DFT results

According to r2SCAN+D4, the neutral V_Al defect in AlBrI2 (Cm) (36-atom cell) (remark: doubtful) has a total spin magnetic moment of the cell of 0.328 μB and a largest on-site spin moment of 0.041 μB.

According to DFT-r2SCAN, cesium sodium iron chloride double perovskite (Fm-3m) has an average volume per atom of 27.8 Å³/atom. In experiments on Cs2NaFeCl6 (Fm-3m), the volume is 27.64 Å³/atom (300 K, diffraction).

According to rMS-RPBEl, W3Cr2N5 (P-6m2) has a density of states within about 0.4 eV of the Fermi energy of 0.707 states/eV per atom.

At the DFT-HSE06 level, a (100)-oriented surface of CaPd2PAs (I4mm) (6.3 Å film) shows a density of states within about 0.2 eV of the Fermi energy of 0.279 states/eV per atom.

At the DFT (LDA) level, a (100)-oriented surface of ordered In0.6Ga0.2Al0.2Sb (Imm2) (6.8 Å film) shows an EA of 4.60 eV.

At the DFT-PBEsol level, the S_As defect (site 2 of 3) in ordered In0.2Ga0.8As (I-4m2) (1 in 15) (remark: doubtful: it relaxed to a cell whose proportions differ from the given one's by over 8%) shows a theoretical HOMO-LUMO energy gap ΔE_HL of 0.000 eV.

At the LDA (VWN) level, a (111)-oriented surface of cubic titanium trialuminide (11.4 Å film) shows a density of states within about 0.2 eV of the Fermi energy of 0.397 states/eV per atom.

At the DFT-PBEsol level, the neutral V_H defect (site 2 of 2) in Cs2PtH4 (P42/mnm) (28-atom cell, from the pure elements) shows a defect formation energy of 1.55 eV.

According to DFT-PBEsol, the Ba_La defect in LaAu3As2 (P-1) (1 in 4) has a density of states within about 0.4 eV of the Fermi energy of 0.261 states/eV per atom.

At the MS0 level, the neutral As_Al defect (site 2 of 2) in Ga3Al4As7 (R3) (28-atom cell, from the pure elements) (remark: doubtful: it includes the strain energy of another functional's geometry) shows a defect formation energy of 2.83 eV.

According to SevenNet-l3i5 (machine-learned potential), ScGe3 (Cmcm) has a K_0 of 81 GPa.

According to PET-OMAD-S (machine-learned potential), TiNb3Al6Pt6 (Pmm2) has an average volume per atom of 15.4 Å³/atom.

According to TASK, the (110) surface of NaAgC2 (P4/mmm) (7.9 Å film) has an ionisation energy of 5.56 eV.

At the PET-OMAD-S (machine-learned potential) level, Ag7Cu3 (Amm2) shows a Hill shear modulus of 33.86 GPa, a Hill-averaged Young's modulus of 93.04 GPa, a Poisson's ratio ν_H in the Hill approximation of 0.374, a polycrystalline longitudinal sound velocity of 4.016 km/s, a transverse wave speed c_T in a polycrystalline solid of 1.803 km/s and a Debye temperature Θ_D from the average sound velocity of 245.1 K.

According to PBEsol+D3(BJ), the neutral V_Mg defect (site 3 of 3) in Mg3CdZn2Se6 (Cm) (36-atom cell) (remark: doubtful: the moment doesn't fit the electron count, so bands are partly filled on this k-mesh) has a total spin magnetic moment of the cell of 1.516 μB and a largest on-site spin moment of 0.161 μB.

At the DFT-r2SCAN level, ScGeO (P4/nmm) shows an a of 3.710 Å, a lattice parameter c of 6.814 Å, a volumetric mass density of 4.731 g/cm^3, an average distance from each atom to its closest neighbor of 2.266 Å and a min. internuclear distance of 2.087 Å.